Computed values

[DFT (PBE)] PbSn (Pmma, #51): volume per atom = 40 Å^3/atom
[SevenNet-0 (machine-learned potential)] Cd3ZnS2Se2 (Pm), -2.4% biaxial strain in the (001) plane: volume per atom = 26 Å^3/atom
[PET-OMat-S (machine-learned potential)] Be3MnAu3Hg (R3), +1.5% biaxial strain in the (0001) plane: volume per atom = 15 Å^3/atom
[DFT (PBEsol)] ordered Ga0.5Al0.5P (R3m, #160), pressure: 3 GPa: volume per atom = 20 Å^3/atom
[DFT (PBE)] MoHfP2 (P-3m1, #164), uniaxial [11-20] strain of +1.2%: volume per atom = 16 Å^3/atom
[DFT (PBEsol)] Cd3Zn5 (Pmm2), at 12 GPa: volume per atom = 15 Å^3/atom
[PET-OMat-S+D3(BJ) (machine-learned potential)] SnGeSi4O12 (C2, #5): volume per atom = 13 Å^3/atom
[SevenNet-l3i5 (machine-learned potential)] Pb4ZrO6 (R-3c, #167): volume per atom = 17 Å^3/atom
[DFT (PBEsol)] NiMn (R-3m, #166) (remark: doubtful): volume per atom = 10 Å^3/atom [observed: NiMn (P4/mmm): volume = 11.89 Å³/atom (diffraction)]
[DFT (PBEsol)] AlB2-type TaB2 (P6/mmm): volume per atom = 9 Å^3/atom [observed: volume = 8.98 Å³/atom (diffraction)]
[DFT (PBE)] HfWN2 (P-6m2), P-6m2 order with 25% unlike pairs: volume per atom = 11 Å^3/atom
[MACE-MPA-0 (machine-learned potential)] MgZn2O3 (C2/m, #12): volume per atom = 10 Å^3/atom